Simulation summary

Formula	Symmetry	System	Functional	Result	lab value
(010)-oriented ordered Si₀.₂₅Ge₀.₇₅ surface	No. 44	6.5 Å film, hydrogen-capped	DFT (LDA)	computed smallest direct gap 0.819 eV	-
PtCoO2	R-3m	(11-20) surface, 5.6 Å film	DFT (LDA)	computed band gap 0.0 eV	bulk PtCoO2 (delafossite 3R, R-3m): band gap 0 eV (metallic, no gap)